[r²SCAN] MgMo₂O₅ (magnesium molybdenum oxide) [Cmcm, No. 63], (100) facet: specific surface energy = 0.86 J m-2
[HSE06+D3] AlGaS₂Se [Cmc2₁, No. 36]: calculated bandgap = 3.02 eV
[AFQMC on cohesion (with the RPA's size correction)] INaO₃ [R3m, No. 160]: cohesive energy from auxiliary-field quantum Monte Carlo = 3.03 eV per atom, fraction of the cohesive energy due to electron correlation = 70 %
[r²SCAN] rock-salt STh: mass per unit volume = 9.36 g/cc, ΔE vs. competing phases = -126 meV/atom, energy of cohesion = 6.49 eV per atom, DOS(EF) = 0.63 per eV per atom; vs experimental value: density 9.57 g/cm³ (cubic, theoretical density), cohesive energy 6.55 eV per atom (heat of atomization)
[r²SCAN] CsCl-type FeRh: shear modulus μ = 86 GPa, modulus of elasticity = 227 GPa; vs experimental value: Young's modulus 170 GPa (measured Young's modulus)
[G0W0@r2SCAN] X2-Lu₂O₅Si: difference between the direct and fundamental band gaps (G0W0 from r2SCAN) = 0.00 eV
[G0W0 with spin-orbit coupling] Ga₄Al₂O₉ (gallium aluminum oxide) [P-3c1, No. 165]: calculated bandgap = 6.43 eV
[r2SCAN+rVV10] Th-Os-Sn compound Th₂OsSn [P2₁/m, No. 11], (100) facet: vacuum work function = 3.79 eV